Simulation summary

crystal  symmetry  system  theory  remark  result  expt.
ZrAuGa  No. 187  (11-20) face, thickness t = 4.3 Å  r2SCAN+SOC  -  near-Fermi-level density of states (DOS, window half-width ≈ 0.2 eV) 1.122 states/eV per atom  -
Mg2SiO4  P-3m1  In substituting for Si, 25% In  DFT-PBEsol  -  net spin magnetic moment per cell 0.907 μB; maximum local spin moment 0.226 μB  -
Mg3PtAu2  P4/mmm  (110) surface, 4.5 Å film  WC  doubtful  near-Fermi-level density of states (DOS, window half-width ≈ 0.2 eV) 0.435 states/eV per atom  -
Ca3Au9Sn2  No. 12  neutral Au monovacancy (V(Au)) (next to 4 Au and 4 Sn), 28-atom host supercell  DFT-r2SCAN  -  mean outward relaxation of the nearest neighbours around the defect -0.105 angstrom; largest atomic shift in the host crystal 0.187 angstrom  -
Cs3RbTl2Cl10  No. 25  -  optB88-vdW  doubtful: it includes the strain energy of another functional's geometry  formation enthalpy -1.70 eV/atom  -
YSc2N3  P21/m  (100) surface, 5.6 Å film  DFT-r2SCAN  -  computed direct band gap 0.702 eV  -
MnCoO4  No. 12  sheet, layer count 1  HSE06+D3(BJ)  doubtful: this k-mesh is coarse for a metal  electron affinity 6.79 eV  -
A15 Mo3Ge  -  Sr replacing Mo (Sr(Mo)), 1 out of 24  DFT-HSE06  -  near-Fermi-level density of states (DOS, window half-width ≈ 0.4 eV) 0.404 states/eV per atom  -
La2Pt4ZnGa3  No. 115  neutral antisite Pt on the La sublattice (Pt(La)), 30-atom host supercell  DFT-HSE06  -  near-Fermi-level density of states (DOS, window half-width ≈ 0.4 eV) 0.467 states/eV per atom  -
CsCNSe  No. 62  (010) face, thickness t = 12.7 Å  PET-MAD-S 1.6 (machine-learned potential)  -  surface energy 0.12 J m-2  -
CaAuAl  No. 62  neutral antisite Ca on the Au sublattice (Ca(Au)), 24-atom host supercell  BEEF-vdW  -  near-Fermi-level density of states (DOS, window half-width ≈ 0.4 eV) 0.499 states/eV per atom  -
Cr2As  No. 129  (100) face, thickness t = 7.0 Å  MS0  doubtful  magnetic moment 0.97 μB per atom  -
Bi2Se2Te  No. 160  sheet, layer count 1  HISS  -  computed direct band gap 1.905 eV  bulk Bi2Se2Te (alloy, R-3m): band gap = 0.25 eV (ARPES at 10-80 K)
CoPSe  No. 14  -  DFT-HSE06  -  computed direct band gap 1.576 eV; direction-averaged hole mass mh (harmonic mean) 0.325 m₀  -
Ca3HfZr2N6  No. 12  -  vdW-DF3-opt2  doubtful: it includes the strain energy of another functional's geometry  formation enthalpy -1.80 eV/atom  -
NiSi  No. 59  -  optB88-vdW  -  near-Fermi-level density of states (DOS, window half-width ≈ 0.4 eV) 0.286 states/eV per atom  -